At the BLYP level, YCrO3 (Pnma) (remark: not the ground state) shows a computed band-gap energy of 1.17 eV. According to PET-OMat-S (machine-learned potential), NbAlCoNi (Pmmm) has a lowest zone-center optical phonon frequency (negative if imaginary) of -58.14 1/cm. At the r2SCAN+rVV10 level, GaBN<sub>2</sub> (Aem2) shows an electron effective mass m* of 0.51 m₀. According to DFT (PBE), Sn<sub>8</sub>AuNi (C222) (+1% equibiaxial strain in (001)) (remark: doubtful) has a ΔE vs. the undeformed cell of 1.733 meV per atom. According to DFT (r2SCAN), Ti<sub>3</sub>SrBa<sub>2</sub>O<sub>9</sub> (Cmmm) (at a pressure of 20 GPa) has a lattice parameter along the a axis of 5.453 Å, a b lattice parameter of 16.34 Å, a unit cell dimension c of 3.852 Å, a crystal density of 6.289 g/cm^3, a ⟨d<sub>NN</sub>⟩ of 2.080 Å and a shortest Sr–X distance (X in the first shell) of 2.669 Å. According to GW (G0W0 from PBE), MoSeTe (P63mc) has a computed band-gap energy of 0.94 eV. At the DFT (PBE) level, Al<sub>2</sub>Ni<sub>5</sub>Pt (R-3m) shows a crystal density of 9.288 g/cm^3, a ⟨d<sub>NN</sub>⟩ of 2.440 Å, a lattice parameter along the a axis of 4.081 Å, a unit cell dimension c of 20.17 Å and an average first-shell bond length around the Ni site of 2.575 Å. At the Tersoff (force field) level, zinc-blende BeO (-0.8% equibiaxial strain in (111)) shows a V/N of 7.3 A^3/atom. In the lab, unstrained BeO (P63mc) shows a volume of 6.90 Å³/atom (diffraction).